DFT results

compound	space group	case	experiment	theory	remark	result
rock-salt KCl	Fm-3m	-	volume 31.15 Å³/atom (diffraction)	r2SCAN	-	V/N 31.1 Å^3/atom
Y₂PF₃	No. 65	at 2 GPa	-	PET-MAD-S 1.6 (machine-learned potential)	-	V/N 23.3 Å^3/atom
Al₃InP₄	No. 215	+0.5% uniaxial strain along [001]	-	GFN1-xTB (tight binding)	without LO-TO splitting	ω_max(Γ) 360 cm^-1
Na₂Be₂AsSb	No. 187	-	-	PBEsol	-	me* 0.45 mₑ
MoO₂Br₂	-	2D sheet, +0.5% biaxial strain in its plane	-	PBEsol	-	theoretical Eg 1.44 eV
ZnSnO₂	No. 99	-	-	rev-vdW-DF2	-	V/N 17.3 Å^3/atom
D019 Fe₃Sn	-	+1% biaxial strain in the (0001) plane	unstrained Fe3Sn (D0_19, P63/mmc): ordered moment 2.27 μB (for Fe, 77 K)	r2SCAN	-	mean density of states in a window of roughly ±0.2 eV centred on EF 0.571 states/eV per atom; spin polarisation in the vicinity of the Fermi level -33.81 %; maximum spin magnetic moment on a single atom 2.731 μ_B
CaCdZn₆S₈	No. 111	-	-	HSE06@PBE	-	theoretical Eg 2.90 eV